Calculated properties

SevenNet-0 (machine-learned potential) gives triclinic Bi2CuFe3Sb2Te4 (space group P1) ((2+2) SL) (remark: not the ground state; doubtful: it relaxed to a cell whose proportions differ from the given one's by over 8%) an E_f of 0.1 eV atom⁻¹.
PET-OMAD-S (machine-learned potential) predicts that ScHfN2 (space group P4/mmm) has a V/N of 11 A^3/atom.
LDA gives tetragonal Cu2AuNiPt2Fe2 (space group P-4m2) ((1+1) SL) a density of states N(E) averaged over approximately E_F ± 0.4 eV of 0.679 states/eV per atom, a spin polarization around the Fermi energy of -59.40 % and a largest on-site spin moment of 3.002 μB.
r2SCAN predicts that orthorhombic Co2FeMnGe2 (space group Pmc2_1) ((1+1) SL) has a magnetic moment of 1.2 μB per atom.
rev-vdW-DF2 predicts that a sheet of CaTlSCl (two layers, turned 180°, Tl over S) has an interlayer binding energy E_b of the two sheets of 0.168 J/m².
r2SCAN gives Zn4S2SeTe (space group I-4) a lowest photon energy hν with α ≥ 10 μm⁻¹ of 3.393 eV, a reflectivity R(λ = 589 nm) of 22.83 %, a refractive index at a wavelength of 589 nm of 2.828, an imaginary refractive index (589 nm) of 0.069, a refractive index at a wavelength of 193 nm of 2.185 and an imaginary refractive index (193 nm) of 2.226.
SevenNet-0 (machine-learned potential) gives hexagonal Ni3Fe2Ca (space group P6/mmm) a V/N of 14 A^3/atom.
TM gives hexagonal VTi5 (space group P-62m) a density of states N(E) averaged over approximately E_F ± 0.4 eV of 1.440 states/eV per atom.
PBEsol gives L12 Co3Nb a V/N of 11 A^3/atom.
In experiments on AlCu2Ti (Fm-3m), the volume is 13.66 Å³/atom (diffraction). MACE-MPA-0 (machine-learned potential) gives tetragonal AlCu2Ti (space group P4/mmm) (remark: doubtful: it relaxed to a cell whose proportions differ from the given one's by over 8%) a V/N of 14 A^3/atom.
HSE06 gives trigonal CdZnC2N4 (space group P-3m1) ((3+3) SL) a median energy of optical transitions of 8.380 eV.
PBEsol gives tetragonal NiCoPt6Fe4 (space group P4/mmm) ((2+2) SL) an E_f of -0.2 eV atom⁻¹.
MACE-MPA-0 (machine-learned potential) predicts that tetragonal Al2Co2Ir2FeHf (space group P-4m2) has an E_f of -0.6 eV atom⁻¹.
MACE-MPA-0 (machine-learned potential) predicts that rhombohedral CaAsH (space group R3m) has a V/N of 20 A^3/atom.
In experiments on Ta2C (P-3m1), the formation enthalpy is -197.5 kJ/mol (298 K). rVV10 predicts that alpha-Ta2C has an E_f of -0.6 eV atom⁻¹.
WC gives trigonal Co2TiAsP (space group P3m1) ((1+1) SL) (remark: doubtful: the average over energy may be far from the value at the Fermi level itself, and can even change the other way) a density of states N(E) averaged over approximately E_F ± 0.4 eV of 0.814 states/eV per atom.
r2SCAN predicts that orthorhombic SnInAg6 (space group Cmmm) ((1+1) SL) has a V/N of 19 A^3/atom.
r2SCAN predicts that trigonal Au2YLaO4 (space group P-3m1) ((1+1) SL) has a V/N of 18 A^3/atom.
PET-OMat-S (machine-learned potential) gives orthorhombic Ni2SrGe (space group Pmmn) a V/N of 19 A^3/atom.
RPA@r2SCAN predicts that tetragonal NiRuVHf (space group P4mm) has an E_f of -0.3 eV atom⁻¹.
SevenNet-l3i5 (machine-learned potential) predicts that CoIr2PdSi2Ge2 (space group Pm) (1 + 1 superlattice) has an E_f of -0.5 eV atom⁻¹.
DD-r2SCANH predicts that tetragonal BaCsSb (space group P4/nmm) has a theoretical band gap of 2.0 eV.
r2SCAN gives tetragonal Zn4SSe3 (space group I-42m) a direction-averaged hole mass m_h (harmonic mean) of 0.309 m₀.
EAM (force field) predicts that tetragonal AuAgTa6 (space group P4/mmm) ((1+1) SL) has a C44 of 76.31 GPa, a VRH Poisson's ratio of 0.357, a polycrystalline longitudinal sound velocity of 3.955 km/s, a speed of sound (shear waves, polycrystal) of 1.866 km/s and an elastic-constant Debye temperature T_D of 237.1 K.
r2SCAN predicts that trigonal BiSnTl (space group P3m1) has a theoretical band gap of 0.0 eV.
HSE06 predicts that monoclinic SnPb3SeSTe2 (space group Cm) ((1+1) SL) has a theoretical band gap of 1.0 eV.
r2SCAN gives orthorhombic PdSr3Ba2 (space group Immm) a V/N of 51 A^3/atom.
LDA gives NbIr3 (space group P63/mmc) a density of states N(E) averaged over approximately E_F ± 0.4 eV of 0.386 states/eV per atom.
HSE06 gives monoclinic Co2FeMnSi2 (space group P2_1/c) ((2+2) SL) (remark: doubtful: the cell isn't fully relaxed) a density of states N(E) averaged over approximately E_F ± 0.4 eV of 0.190 states/eV per atom, a spin polarization around the Fermi energy of 39.62 % and a largest on-site spin moment of 3.783 μB.
PET-OMat-S (machine-learned potential) predicts that tetragonal ZnPt2Ni (space group P4/mmm) has a shear modulus (VRH average) of 65.28 GPa, a VRH Young's modulus of 176.1 GPa, a C11 of 266.0 GPa, a C12 of 162.3 GPa, a C13 of 169.0 GPa and a C33 of 220.2 GPa.
HSE06+D3 gives a sheet of Po2Bi2S a theoretical band gap of 1.1 eV.
SevenNet-0 (machine-learned potential) gives cubic CoNb3 (space group Pm-3n) a VRH Poisson's ratio of 0.387, a polycrystalline longitudinal sound velocity of 5.594 km/s, a speed of sound (shear waves, polycrystal) of 2.403 km/s and an elastic-constant Debye temperature T_D of 318.4 K.